First-principles data

| formula | space group | case | method | remark | result | expt. |
|---|---|---|---|---|---|---|
| trigonal HfCrCN | P3m1 | - | PBEsol | - | ρ_calc 10.67 g/cc; mean nearest-neighbour distance 2.108 Å; a-axis length 2.890 Å; lattice parameter c 5.521 Å; ⟨dNN⟩ (Cr site, 6-fold coordination) 2.061 Å | - |
| orthorhombic Al₂B₃N₄P | Imm2 | - | PBE | - | volume 8.9 Å^3/atom | - |
| ordered GaSe₀.₅S₀.₅ | - | 2D sheet | PBEsol | - | E_vac − E_VBM 6.02 eV | - |
| cubic NbNiCu₂ | F4̄3m | - | PET-OMat-S (machine-learned potential) | - | C44 76.21 GPa; Poisson's ratio (Voigt–Reuss–Hill average) 0.427; polycrystalline P-wave velocity 4.827 km/s; transverse sound velocity vt of the polycrystalline aggregate 1.722 km/s; elastic-constant Debye temperature TD 246.4 K | - |
| spinel CdAl2S4 | Fd-3m | - | LDA | - | volume 18.9 Å^3/atom | CdAl2S4 (I-4): volume = 22.82 Å³/atom (diffraction) |
| BiSb₃Se₆ | - | 2D sheet | PBEsol | - | E_vac − E_VBM 5.49 eV | - |
| AgMoO3 | Pm-3m | - | MACE-MPA-0 (machine-learned potential) | - | modulus of rigidity (Hill average) 57.32 GPa; E_VRH 154.8 GPa; C11 265.4 GPa; C12 125.9 GPa; C44 50.26 GPa | - |
| tetragonal Cd₆S₃Se₂Te | P4/mmm | - | PET-MAD-S 1.6 (machine-learned potential) | - | enthalpy of formation -0.62 eV per atom | - |
| tetragonal KLaTi₂O₆ | P4/mmm | relaxed from the Cm phase | MACE-MPA-0 (machine-learned potential) | - | volume 12.2 Å^3/atom | - |
| Pt4Ni2CuAgAl8 | Imm2 | - | PBEsol | - | electronic density of states near the Fermi level (within about 0.4 eV) 0.293 states/eV per atom | - |
| cubic magnesium oxide | F4̄3m | - | GW (G₀W₀@PBE) | - | calculated minimum vertical band gap 5.760 eV | MgO (Fm-3m): band gap = 7.8 eV |
| CaSrHf2O6 | P4/mmm | at 12 GPa | r2SCAN | - | calculated VBM–CBM gap 4.46 eV | - |
| orthorhombic LaOH | Fddd | at p = 9 GPa | PBE | - | maximum first-shell H–neighbour separation r_max 2.306 Å; volume change -8.774 % | - |
| hexagonal Au₂CuSn₃ | P6₃/mcm | - | PBEsol | without LO-TO splitting | highest Γ-point phonon frequency 196 cm-1 | - |
| monoclinic AuCo₂BiO₄ | C2/m | - | PBEsol | - | electronic density of states near the Fermi level (within about 0.2 eV) 0.332 states/eV per atom | - |
| cubic Si₅C₃ | P4̄3m | (001) plane strained biaxially by -1.5% | Tersoff (force field) | without LO-TO splitting | highest Γ-point phonon frequency 1776 cm-1 | - |
| cubic ordered Mg₀.₇₅Cd₀.₂₅S | P4̄3m | (111) plane strained biaxially by -4.5% | LDA | - | effective mass of electrons 0.23 m_e | - |
| Co2GeSi | P21 | +0.75% uniaxial strain along [100] | PBEsol | - | volume 11.3 Å^3/atom | - |
| rock-salt tin selenide | - | - | CHGNet 0.3.0 (machine-learned potential) | - | polycrystalline P-wave velocity 2.910 km/s; transverse sound velocity vt of the polycrystalline aggregate 0.682 km/s; elastic-constant Debye temperature TD 76.50 K | SnSe (Pnma): transverse speed of sound = 1250 m/s (ultrasonic pulse echo); SnSe (orthorhombic, Pnma): Debye temperature = 210 K (80 K); SnSe (α, Pnma): longitudinal speed of sound = 2717 m/s |
| matlockite-type CaFCl | - | - | PBE | - | minimum optical phonon frequency ω_min at the Γ point (imaginary modes negative) 123.3 cm-1; mean electronic dielectric constant ε∞ 3.018; long-wavelength index of refraction (isotropic average) 1.737; double refraction (ne − no) -0.032 | refractive index = 1.635 (at 589 nm, along c) |
| cubic FePtMn₂ | F4̄3m | - | PBEsol | - | electronic density of states near the Fermi level (within about 0.2 eV) 1.203 states/eV per atom; avg. Fermi velocity vF 1.887 10⁵ m/s; spin polarization near the Fermi level 30.83 %; largest atomic spin magnetic moment 2.800 μ_B | - |
| tetragonal TlAlBi₂ | P4/mmm | - | PBEsol | - | electronic density of states near the Fermi level (within about 0.2 eV) 0.481 states/eV per atom | - |
| Ag2Cu3InSn2 | Pm | at 3 GPa | r2SCAN | - | maximum first-shell In–neighbour separation r_max 3.078 Å; volume change -3.151 % | - |
| HfSiC2 | P3m1 | - | PBE | - | calculated VBM–CBM gap 0.72 eV | - |
| Pt4GeSi3 | Pmn21 | +3.6% biaxial strain in the (010) plane | PBEsol | - | a-axis length 7.527 Å; b lattice parameter 5.748 Å; lattice parameter c 5.832 Å; ρ_calc 12.34 g/cc; mean nearest-neighbour distance 2.430 Å; minimum first-shell coordination distance d_min of Ge 2.505 Å | - |
| silicon-XII | - | - | LDA | doubtful | modulus of rigidity (Hill average) 61.62 GPa; E_VRH 148.6 GPa; Poisson's ratio (Voigt–Reuss–Hill average) 0.206; theoretical Vickers hardness (Hv, empirical model) 9.305 GPa; polycrystalline P-wave velocity 7.920 km/s; transverse sound velocity vt of the polycrystalline aggregate 4.820 km/s | Si (Fd-3m): shear modulus = 65 GPa (single crystal, approximate), Poisson's ratio = 0.28 (298 K), microindentation hardness = 1150 kgf/mm², longitudinal speed of sound = 8600 m/s; Si (diamond, Fd-3m): transverse speed of sound = 5845 m/s (298 K); Si (phase not stated): Young's modulus = 160 GPa (membrane material) |
| orthorhombic MnCoB₂ | Pmn2₁ | uniaxial strain ∥ [100]: +1% | PBEsol | - | maximum first-shell Co–neighbour separation r_max 2.123 Å; average transverse strain -0.324 % | - |
| gallium selenide | - | 2D sheet, constrained to the GaS lattice | RPBE | - | electron affinity (EA) 3.40 eV | - |
| trigonal GaAl₂B₃N₆ | P3m1 | under +1.5% shear between [112̄0] and [11̄00] | r2SCAN | - | minimum optical phonon frequency ω_min at the Γ point (imaginary modes negative) 109.9 cm-1; mean electronic dielectric constant ε∞ 4.756; long-wavelength index of refraction (isotropic average) 2.181 | - |
| 3R-MoSSe | - | (0001) plane strained biaxially by -1% | PBE+D3(BJ) | - | a-axis length 3.185 Å; lattice parameter c 18.57 Å; ρ_calc 6.322 g/cc; mean nearest-neighbour distance 2.438 Å; minimum first-shell coordination distance d_min of Mo 2.397 Å; maximum first-shell Mo–neighbour separation r_max 2.519 Å | - |
| rhombohedral ordered MgSi₀.₅Ge₀.₅O₃ | R3 | - | MACE-MPA-0 (machine-learned potential) | - | minimum optical phonon frequency ω_min at the Γ point (imaginary modes negative) 227.9 cm-1 | - |
| tetragonal MnAl₂Te₄ | I4̄2m | under +3.6% shear between [001] and [100] | HSEsol | - | net spin moment 0.00 μB per atom | - |